Simulation summary

Compound & Space group & Case & experimental value & Functional & Remark & Formation energy per atom [eV atom⁻¹] \\
\hline
delta-TaN & Fm-3m & - & TaN (phase not stated): formation enthalpy = -58.2 kcal/mol (298 K) & HSE & - & -0.9 \\
BaHo₂CuO₅ & Pnma & - & - & B3LYP & - & -3.0 \\
Fe3C-type Pd₃Si & - & - & formation enthalpy = -253 kJ/mol, or -0.655 eV/atom (298 K) & AM05 & - & -0.7 \\
yellow-phase caesium tin iodide & Pnma & - & - & DFT-LDA & - & -0.9 \\
CsSc(SeO₃)₂ & Pnma & - & - & HSE06+D3 & - & -1.9 \\
rhombohedral cesium tribromogermanate & - & - & - & GGA-PBE & - & -1.1 \\
wurtzite-derived zinc silicon nitride & - & - & - & GGA-PBEsol & - & -0.9 \\
α-cobaltous iodide & P3̄m1 & - & formation enthalpy = -85.8 kJ/mol, or -0.296 eV/atom (hexagonal, 298 K) & revTPSS & it relaxed far from the starting structure & 0.0 \\
γ-tungsten oxide (W₁₈O₄₉) & - & - & formation enthalpy = -13800 kJ/mol, or -2.13 eV/atom (monoclinic) & r²SCAN & - & -2.3 \\
rutile-type cobaltous fluoride & - & - & formation enthalpy = -666 kJ/mol (tetragonal) & revTPSS & - & -1.8 \\
anhydrous lithium hydroxide & P4/nmm & on the r2SCAN+rVV10 structure & formation enthalpy = -487.23 kJ/mol (298 K) & RPA & - & -1.7 \\
alpha-manganese(II) molybdate & C2/m & - & formation enthalpy = -284.8 kcal/mol, or -2.058 eV/atom (298 K, solution calorimetry) & optB86b-vdW & - & -1.9 \\
Rh2TiSn & I4/mmm & - & - & DFT-LDA & - & -0.8 \\
Cs₃Cu₂I₅ & Pnma & - & - & r2SCAN+D3 & - & -1.2 \\
BaSn₂S₅ & Pccn & - & - & LAK & - & -1.0 \\
sodium bromate & P2₁3 & - & formation enthalpy = -334.1 kJ/mol (298.15 K, National Bureau of Standards evaluation of thermochemical measurements) & vdW-DF-cx & - & -0.6 \\
langasite-type strontium tantalum gallium silicate & - & - & - & r2SCAN+rVV10 & - & -3.0 \\
cubic perovskite potassium metatantalate & - & - & formation enthalpy = -1408 kJ/mol (perovskite, powder, calorimetry) & r2SCANh & - & -2.9 \\
half-Heusler yttrium platinum antimonide & - & - & - & HSE06, corrected for spin-orbit coupling & - & -1.4 \\
chromium heminitride & P3̄1m & - & formation enthalpy = -26.5 kcal/mol (298 K) & optB86b-vdW & - & -0.5 \\
CsGeB₃O₇ & Pna2₁ & - & - & BLYP & - & -2.3 \\
zincblende manganous sulfide & - & - & formation enthalpy = -47.6 kcal/mol (β, sphalerite, 298 K) & vdW-DF2 & - & -0.8 \\
shandite Co₃Sn₂S₂ & - & - & - & rev-vdW-DF2 & - & -0.4 \\
Na₂Be₄(B₂O₅)(BO₃)₂ & P1 & - & - & r2SCAN+rVV10 & - & -2.7 \\
Zr3Al & Pm-3m & - & - & PBE0 & - & -0.3 \\
D023 hafnium trialuminide & - & - & formation enthalpy = -148 kJ/mol (give or take 0.021, at 300 K, by direct drop calorimetry) & vdW-DF2 & - & -0.4 \\
EuMg₂Sb₂ & P3̄m1 & - & - & r2SCAN0 & - & -1.0 \\
α-SnS & Pnma & - & formation enthalpy = -100 kJ/mol (298 K) & revPBE+D3 & - & -0.6 \\
CsCu₂I₃ & Cmcm & - & - & GGA-PBE & - & -0.6 \\
SrHfO3 & Pnma & - & formation enthalpy = -426.26 kcal/mol (298 K) & HSE & - & -3.5 \\
URu₂Si₂ & I4/mmm & - & - & r²SCAN & - & -0.8 \\
C15 yttrium dialuminide & - & - & formation enthalpy = -160.4 kJ/mol (Calvet calorimetry) & MACE-MPA-0 (a learned potential that was trained on PBE), at its own relaxed structure and not DFT's & - & -0.5 \\